Simulation summary

dimagnesium silicide [Fm-3m]
functional: PET-OMAD-S (machine-learned potential)
bulk modulus: 52 GPa
experiment: bulk modulus = 55 GPa

B4HfTa [Pmmm]
functional: PET-OMAD-S (machine-learned potential)
shear modulus (Hill average): 202.8 GPa
Young's modulus (Hill average): 478.7 GPa
highest zone-centre vibration of the computed cell: 798.9 cm⁻¹
energy of mixing from HfB2 and TaB2 in the P6/mmm structure: -17.24 meV/atom
Poisson's ratio (Hill average): 0.180
longitudinal speed of sound in a polycrystal: 6.597 km/s

AlCMoTi [P63mc]
functional: MACE-MPA-0 (machine-learned potential)
formation energy: -0.5 eV per atom

ScAlGaN3 [P3m1]
functional: PBEsol
lowest optical phonon at the zone centre (negative if imaginary): 134.7 cm⁻¹
mean electronic relative permittivity: 8.013
mean linear thermal expansion coefficient at 300 K: 9.054 10⁻⁶/K
thermal expansion coefficient across the c axis at 300 K: 8.827 10⁻⁶/K
thermal expansion coefficient along the c axis at 300 K: 9.508 10⁻⁶/K
mean Grüneisen parameter at 300 K: 1.963

cubic tripotassium bismuthide [Fm-3m], pressurized to 1 GPa
functional: HSE06@PBE
computed band gap: 1.0 eV

LaZn [Pm-3m]
functional: PBEsol
volume: 25 Å³ per atom
experiment: volume = 26.37 Å³/atom (diffraction)

ordered Ga0.25Al0.75Sb0.5As0.5 [P-4m2]
functional: PBEsol
density: 4.374 g/cm³
mean distance to the nearest neighbour: 2.541 Å
lattice constant a: 4.192 Å
lattice constant c: 11.75 Å
mean distance from the Sb site to its 4 nearest neighbours: 2.625 Å

GeNbTa [P3m1]
functional: PBEsol
density of states within about 0.2 eV of the Fermi level: 0.518 states/eV per atom
mean Fermi velocity: 4.279 10⁵ m/s
shear modulus (Hill average): 38.23 GPa
Young's modulus (Hill average): 106.6 GPa
elastic constant C11: 210.8 GPa
elastic constant C12: 127.6 GPa

ordered In0.5Al0.5N [R3m]
functional: PBEsol
remark: without LO-TO splitting
highest zone-center phonon: 717 cm⁻¹

AlAs2Ga2Sb [I-4m2]
functional: optB88-vdW
remark: without LO-TO splitting
highest zone-center phonon: 345 cm⁻¹

Al2AsGaP2 [Cm]
functional: PET-OMat-S (machine-learned potential)
formation energy: -0.5 eV per atom

Sc4Cu3Au [Im-3m]
functional: PBEsol
remark: doubtful: the cell and its end members may not have kept one structure
energy of mixing from ScAu and ScCu in the Pm-3m structure: 2.788 meV/atom

AuCd [P63/mmc]
functional: PBEsol
resistivity times mean free path, ρλ (in the basal plane): 11.81 10⁻¹⁶ Ω m²
resistivity times mean free path, ρλ (along c): 11.70 10⁻¹⁶ Ω m²

LuRbS2 [R-3m]
functional: r2SCAN
electron effective mass: 0.51 electron masses

gallium monophosphide, -3% biaxial strain parallel to (111)
functional: PBEsol
remark: without LO-TO splitting
highest zone-center phonon: 380 cm⁻¹
experiment: unstrained GaP (zinc blende, F-43m): highest zone-centre phonon = 367 cm⁻¹ (Raman spectroscopy)

C4Si3Ti [P-4m2], +2% biaxial strain parallel to (001)
functional: GW (G0W0 from PBEsol)
computed band gap: 1.4 eV